Computed values

Crystal & Symmetry & Case & experiment & Functional & Remark & Result \\
\hline
L12 YAl$_{3}$ & #221 & - & - & r²SCAN, for the best-conducting or the mean polarisation & - & lowest plasmon energy for the electric field along the most conductive direction or averaged over directions 14.94 eV \\
ZnGeAs$_{2}$ & #115 & - & ZnGeAs2 (I-42d): volume 22.40 Å³/atom (diffraction) & HSE06 hybrid DFT & - & mean atomic volume 22.7 Å³/atom \\
Ir$_{2}$NbGa & #139 & - & - & r2SCAN meta-GGA & - & magnetic moment 0.00 μB/atom \\
LiNi$_{4}$Sn$_{4}$Ge & #156 & - & - & r2SCAN meta-GGA & - & formation energy from the elements -0.20 eV per atom \\
LuHfAu$_{4}$ & #123 & - & - & anisotropic Eliashberg theory in PBEsol & - & superconducting critical temperature T$_{c}$ (anisotropic Migdal–Eliashberg) 0.0 K \\
Na$_{2}$Pb$_{2}$O$_{5}$ & #63 & - & - & r2SCAN meta-GGA & - & mean atomic volume 13.7 Å³/atom \\
monoclinic PdSe$_{2}$ & - & - & PdSe2 (layered pentagonal, Pbca): band gap 0.49 eV (300 K, photoconductor spectral response) & HSE06 hybrid DFT & - & computed band gap 0.00 eV \\
LaAlH6 & R-3m & - & - & the static χ⁽²⁾, static, by perturbation theory & - & static SHG d$_{max}$ (parallel polarizations) 0.00 pm/V; powder average of the second-order non-linear coefficient d at zero frequency 0.00 pm/V \\
Ba6HgSn3Ta2O18 & I4/m & - & - & r2SCAN meta-GGA & - & computed band gap 1.58 eV \\
simple cubic Bi & - & - & - & r²SCAN+rVV10 & - & formation energy from the elements 0.05 eV per atom \\
Li$_{2}$Si$_{6}$O$_{13}$ & #5 & - & - & r²SCAN, of the electrons alone, at long wavelengths & - & optical birefringence 0.015; refractive index 1.492 \\
NbW & #67 & - & - & r2SCAN meta-GGA & - & ρ$_{ph}$(300 K) along the most conductive axis 6.52 μΩ·cm; maximum-to-minimum directional resistivity ratio 1.70; phonon contribution to the resistivity at 77 K (Ziman formula, r2SCAN meta-GGA) 1.03 μΩ·cm; r2SCAN relative temperature coefficient of the electron-phonon resistivity, d(ln ρ)/dT, at room temperature 0.37 % per K; electron transport lifetime τ$_{tr}$ at room temperature (Drude model, r2SCAN) 12.1 fs; r2SCAN plasma frequency 7.09 eV \\
half-Heusler TiRhSn & - & - & - & r²SCAN+rVV10 & - & magnetic moment 0.33 μB/atom \\
Cs3K2ThP3 & P-1 & - & - & r²SCAN+rVV10 & - & magnetic moment 0.00 μB/atom \\
MoTeSe & #62 & - & - & r2SCAN meta-GGA & without LO-TO splitting & top zone-centre optical mode 323 cm^-1 \\
Mg(ClO$_{2}$)$_{2}$ & #68 & - & - & r²SCAN, of the electrons alone & - & optical birefringence 0.082; refractive index 1.773 \\
RbSb$_{3}$O$_{4}$I$_{2}$ & #1 & - & - & G0W0 from r²SCAN (with r²SCAN's spin-orbit coupling added) & - & computed minimum direct band gap (G0W0+SOC) 4.10 eV; computed E$_{g}$,dir − E$_{g}$ (G0W0+SOC) 0.12 eV \\
geikielite (MgTiO$_{3}$) & #148 & temperature: 300 & thermal conductivity 6.7 W/(m K) (ceramic, 298 K, 1.7% porosity) & Boltzmann equation in r²SCAN & - & r²SCAN-calculated mean κ$_{ph}$ at room temperature 12.1 W m⁻¹ K⁻¹; lattice thermal conductivity along the least conductive direction at room temperature (BTE, r2SCAN) 11.52 W m⁻¹ K⁻¹; highest-to-lowest directional ratio of lattice thermal conductivity κ$_{l}$ at room temperature obtained by solving the BTE with r2SCAN force constants 1.07; average frequency-normalised phonon linewidth at room temperature (Boltzmann transport, r2SCAN) 1.8 %; coherence fraction κ$_{C}$/(κ$_{P}$ + κ$_{C}$) at room temperature from r2SCAN BTE calculations 5 % \\
ZnBe2I4Br2 & P-4n2 & - & - & r²SCAN+rVV10 & - & formation energy from the elements -0.81 eV per atom \\
rhombohedral perovskite HgTiO$_{3}$ & #161 & - & - & r²SCAN with independent particles and HSE06's gap, where absorption reaches 1 per μm & - & absorption onset (α = 1 μm⁻¹) 3.55 eV \\
MnSbTe2Br & P3m1 & - & - & r²SCAN+rVV10 & - & formation energy from the elements -0.50 eV per atom \\
LiAlTeCl$_{2}$ & #31 & - & - & r2SCAN meta-GGA & - & computed min. direct gap 3.47 eV \\
Sr$_{2}$NCl & #166 & - & - & HSE06 hybrid DFT & - & computed band gap 2.88 eV \\
SrHfN$_{2}$ & #194 & - & - & r²SCAN+rVV10 & - & magnetic moment 0.00 μB/atom \\
HgF2 & P-421m & - & - & HSE06 hybrid DFT & - & computed min. direct gap 2.88 eV \\
RbBaBi & #62 & - & - & HSE06 hybrid DFT & - & mean atomic volume 48.3 Å³/atom \\
Na$_{2}$TlAs$_{5}$S$_{9}$ & #1 & - & - & r²SCAN+rVV10 & - & computed min. direct gap 1.89 eV \\
ZrF$_{3}$ & #85 & - & - & r2SCAN meta-GGA & - & optical permittivity ε$_{opt}$ 3.79; lowest optical phonon frequency -83 cm^-1; maximum zone-center phonon frequency with LO-TO splitting 637 cm^-1; greatest of the three principal refractive indices 2.33; largest principal Born effective charge of Zr 5.64 e \\
LiTiNiIn & #216 & - & - & r²SCAN, of the electrons alone, at long wavelengths & - & refractive index 4.940; optical birefringence 0.000 \\
KLiSiF6 & F-43m & - & - & r²SCAN+rVV10 & - & magnetic moment 0.00 μB/atom \\
NaB$_{2}$F$_{7}$ & #4 & - & - & r²SCAN+rVV10 & - & mass density 2.23 g/cm3; E$_{coh}$ 5.11 eV per atom \\
Ba$_{3}$PbCl$_{8}$ & #221 & - & - & r²SCAN+rVV10 & - & maximum zone-center phonon frequency without the nonanalytic correction 201 cm^-1; frequency of the most intense Raman mode in the 120–400 cm⁻¹ range 175 cm^-1; differential Raman cross-section per unit volume of the most intense peak between 120 and 400 cm⁻¹ 245.5 10⁻⁹ per cm and steradian; total Raman efficiency S$_{tot}$ in the 120–400 cm⁻¹ window without LO lines 266.9 10⁻⁹ per cm and steradian; area of the dominant Raman band in the 120–400 cm⁻¹ window normalised to the whole-spectrum area 78 % \\